Simulation summary

## HgCd3O4 (space group Pmmm)
r2SCAN meta-GGA results
volume: 13.4 Å³/atom

## Ge7Si5C2 (space group R3m)
HSE06 hybrid DFT results
formation energy: 0.39 eV/atom

## KLuS2 (space group R-3m), on the lattice of KInS2
HSE06 hybrid DFT results
calculated band gap: 3.20 eV
expt.: KLuS2 (R-3m): optical gap = 4.03 eV (at room temperature, by photoluminescence excitation, on Eu-doped single-crystalline platelets)

## NV3 (space group P6322), on the lattice of Fe3N
r2SCAN+rVV10 results
density of states within about 0.2 eV of the Fermi level: 1.097 states/eV per atom

## MgCd3Pb2O8 (space group R-3m), on the lattice of MgCd3Sn2O8
HISS results
calculated band gap: 1.84 eV

## As3GaIn5PSb2 (space group P1), +2.4% biaxial strain in the (010) plane
r2SCAN meta-GGA results
energy relative to the unstrained cell: 7.423 meV/atom
mean in-plane stress, positive in tension: 1.701 GPa

## In4PAs3 (space group I-42m)
DFT-LDA results
lowest optical phonon at the zone centre (negative if imaginary): 52.28 cm⁻¹

## Sb2SnZn (space group I-42d), +3.6% biaxial strain in the (001) plane, other dimensions held
DFT (PBEsol) results
lowest optical phonon at the zone centre (negative if imaginary): 49.36 cm⁻¹

## beta-Al2O5Ti, -2% uniaxial strain along [001]
r2SCAN meta-GGA results
remark: without LO-TO splitting
highest zone-center phonon frequency: 906 cm-1

## ordered WGe0.25Si1.75 (space group P4mm)
r2SCAN+SOC results
formation energy: -0.22 eV/atom

## Al4BP5 (space group R3m)
GW (G0W0@HSE06) results
calculated band gap: 2.21 eV

## ordered In0.75Al0.25Sb (space group P-4m2)
r2SCAN meta-GGA results
formation energy: -0.24 eV/atom